CrVO4-type PVO4 [Cmcm], no spin by DFT-PBEsol => mean atomic volume 9.9 A^3/atom; vs experimental value: PVO4 (Cmcm): volume = 10.65 Å³/atom (diffraction)
ordered Sn0.25Si0.75O2 [R3m] by DFT-PBEsol => mean atomic volume 19.5 A^3/atom